Simulation summary

We ran HSE06+SOC on p-type conduction in monticellite (CaMgSiO$_4$) and found that its Seebeck coefficient at 600 K and a carrier concentration of 1e+18 cm⁻³ is 827 uV/K, its Seebeck coefficient at 600 K and a carrier concentration of 1e+19 cm⁻³ is 628 uV/K, its Seebeck coefficient at 600 K and a carrier concentration of 1e+20 cm⁻³ is 430 uV/K and its Seebeck coefficient at 600 K and a carrier concentration of 1e+21 cm⁻³ is 237 uV/K.

When PrTeCl (space group No. 129) is calculated with HSE, the thermoelectric power of the undoped crystal at 600 K with density-of-states scattering is -643 uV/K and the thermoelectric power of the undoped crystal at 900 K with density-of-states scattering is -474 uV/K.

We ran r²SCAN on SnSi$_2$As$_4$ (space group No. 111) (remark: may be too low, without LO-TO splitting) and found that its phonon cutoff frequency is 421 cm-1.

When p-type conduction in Cu$_2$HgSnSe$_4$ (space group No. 31) is calculated with r²SCAN+SOC (remark: The undoped crystal's own electrons and holes change the coefficient by 10 μV/K or more up to 10¹⁹ per cm³ at 300 K, up to 10²⁰ at 600 K and up to 10²⁰ at 900 K, and the second set's often at heavier doping and lower temperature too. Those values, of which some even have their sign reversed, hang on the gap, and on giving electrons and holes the same relaxation time. r2SCAN can close a real gap), the Seebeck coefficient at 600 K and a carrier concentration of 1e+18 cm⁻³ is -63 uV/K, the Seebeck coefficient at 600 K and a carrier concentration of 1e+19 cm⁻³ is -31 uV/K, the Seebeck coefficient at 600 K and a carrier concentration of 1e+20 cm⁻³ is 181 uV/K and the Seebeck coefficient at 600 K and a carrier concentration of 1e+21 cm⁻³ is 106 uV/K.

We ran r²SCAN on orthorhombic LiCuVO$_4$ (at 300 K) and found that its median MFP of heat-carrying phonons is 10 nm, its v$_{median}$ of heat-carrying phonons is 3.3 km/s and its κ-weighted median phonon relaxation time is 3.2 ps.

We ran r²SCAN+U on Mg2FeRuO6 (space group R3) (at 600 K) and found that its phonon frequency below which 50% of the heat is carried for a grain size of 100 nm is 106 cm-1 and its phonon frequency below which 90% of the heat is carried for a grain size of 100 nm is 212 cm-1.

We ran r²SCAN on CoGa2S4 (space group I-42m) and found that its Co-projected ⟨ω$_{ph}$⟩ is 185 cm-1, its Ga-projected ⟨ω$_{ph}$⟩ is 180 cm-1 and its S-projected ⟨ω$_{ph}$⟩ is 268 cm-1.

We ran r²SCAN and r²SCAN+rVV10 on CuCd$_2$GaTe$_4$ (space group No. 121) (remark: signs depend on the cell's orientation) and found that its electro-optic coefficient r$_{41}$ is -5.98 pm/V and its electro-optic coefficient r$_{63}$ is -5.43 pm/V.

When Ag$_2$CdSiO$_4$ (space group No. 82) is calculated with HSE, the high-frequency dielectric constant ε$_∞$ is 4.01, the n is 2.00, the birefringence Δn is 0.025, the R (below E$_g$) is 0.111 and the electronic polarisability is 12.7 Å³ per formula unit.

When NaBeAs (space group No. 194) (at 300 K) is calculated with r²SCAN, the 50% thermal conductivity accumulation frequency is 105 cm-1 and the 90% thermal conductivity accumulation frequency is 216 cm-1.

We ran r²SCAN on Ba$_7$Sc$_6$Al$_2$O$_{19}$ (space group No. 194) (remark: has imaginary modes) and found that its high-frequency dielectric constant ε$_∞$ is 3.93, its n is 1.98, its birefringence Δn is 0.015, its R (below E$_g$) is 0.108, its electronic polarisability is 60.6 Å³ per formula unit and its maximum polar LO phonon wavenumber is 1011 cm-1.

When BaMgO$_2$ (space group No. 152) is calculated with r²SCAN, the u$_{rms}$,∥c(Ba, 298 K) is 0.088 Å, the rms vibrational amplitude of barium in a direction perpendicular to c at 298 K is 0.092 Å, the u$_{rms}$,∥c(Mg, 298 K) is 0.078 Å, the rms vibrational amplitude of magnesium in a direction perpendicular to c at 298 K is 0.078 Å, the u$_{rms}$,∥c(O, 298 K) is 0.100 Å and the rms vibrational amplitude of oxygen in a direction perpendicular to c at 298 K is 0.102 Å.

We ran r²SCAN on Ca$_2$TaN$_3$ (space group No. 36) and found that its strongest infrared line wavenumber is 674 cm-1, its integrated molar absorption coefficient of the strongest IR band is 1698 km/mol, its total intensity of the IR-active modes is 6476 km/mol and its maximum polar LO phonon wavenumber is 854 cm-1.

In experiments on RbGdO2 (R-3m), the volume is 17.79 Å³/atom (diffraction). When RbGdO2 (space group R-3m) is calculated with r²SCAN, the volume is 17.7 A^3/atom.

When NdP$_3$O$_9$ (space group No. 20) is calculated with HSE, the high-frequency dielectric constant ε$_∞$ is 2.58, the n is 1.61, the birefringence Δn is 0.052, the R (below E$_g$) is 0.054 and the electronic polarisability is 14.5 Å³ per formula unit.

When Li3GaSiO5 (space group Pna21) (at 300 K) is calculated with r²SCAN, the median MFP of heat-carrying phonons is 76 nm, the v$_{median}$ of heat-carrying phonons is 3.6 km/s and the κ-weighted median phonon relaxation time is 20 ps.